Calculated properties

HSE06 gives SnO2 in I4/m a calculated VBM–CBM gap of 3.75 eV. In the lab, SnO2 (P42/mnm) shows a band gap of 3.5 eV (n-type electrode).

AMSET (on r2SCAN's bands) predicts that thortveitite-type In2Si2O7 (wavelength: 248, thickness: 2000, diameter: 80, bias: 5, gap: HSE06, bands: semilocal) has an electron mobility (μ_e) in the PD of 67.0 cm²/(V s) and a hole mobility in the photodiode of 1.3 cm²/(V s).

HSE06 gives BaAgCuSiSe4 in Cc (temperature: 300) a c-axis κ_l at room temperature obtained by solving the BTE at the HSE06 level of 0.64 W/m·K.

an optimally tuned hybrid with spin-orbit coupling gives NaSbSe2 in R-3m a calculated VBM–CBM gap of 1.14 eV. Experiment gives NaSbSe2 (Fm-3m) a band gap of 1.3 eV (298 K, approximate).

r2SCAN predicts that the (20-1) surface of MnFeSi2 in P2_1 has a workfunction of 4.92 eV.

HSE06 predicts that NaAuO2 in I41/amd has a calculated smallest direct band-gap energy E_g,dir of 3.07 eV.

r2SCAN predicts that Na4GaAlTa2O10 in Pmc21 has a calculated VBM–CBM gap of 3.30 eV.

r2SCAN gives the (001) surface of RbFe3Te3 in P21/m a workfunction of 3.50 eV.

HSE06 with spin-orbit coupling gives BIBO (BiB3O6) a fraction of the CBM spin texture along a single axis (HSE06) of 63 %, a HSE06 spin-splitting energy ΔE at the CBM of 348 meV, a bandgap calculated using HSE06 with SOC of 4.93 eV, a HSE06 spin splitting at the valence band maximum of 57 meV, a HSE06 k-linear spin-splitting coefficient at the CBM of 0.89 eV Å and an overall proportion of CBM spin polarization along one axis from HSE06 of 61 %. Experiment gives it a band gap of 4.55 eV (single crystal).

HSE06+D3 predicts that GaTeBr in Pmn21 has a heat of formation of -0.63 eV per atom.

HSE06 gives AgScSe2 in P-3m1 a net magnetic moment μ of 0.00 μ_B/atom.

r2SCAN predicts that Hf3Pt3Sb4 in I-43d has a heat of formation of -0.79 eV per atom.